| crystal | symmetry | system | functional | remark | result | lab value |
|---|---|---|---|---|---|---|
| MnPtNi6 | P4/mmm | 20 GPa | DFT (PBE) | - | lattice constant a 3.511 Å; unit-cell parameter c 7.017 Å; D_calc 11.56 g/cm³; average nearest-neighbour interatomic distance 2.449 Å; minimum first-shell distance around Mn 2.438 Å; longest Mn–neighbour distance in the first coordination sphere 2.482 Å | - |
| WMoO6 | - | atomically thin sheet | DFT (PBEsol) | doubtful | ionisation energy 8.17 eV | - |
| CdI2-type magnesium iodide | P-3m1 | - | PBE+D3(BJ) | - | D_calc 4.594 g/cm³; average nearest-neighbour interatomic distance 2.912 Å; lattice constant a 4.124 Å; unit-cell parameter c 6.826 Å; average of the 3 shortest interatomic distances from the I site 2.912 Å | density 4.43 g/cm³ (observed density), a = 4.15, c = 6.89 Å (CdI2 type (C6)) |
| nickeline (nickel arsenide) | P63/mmc | - | MACE-MPA-0 (machine-learned potential) | - | average volume per atom 14.6 Å³/atom | volume 14.07 Å³/atom (diffraction) |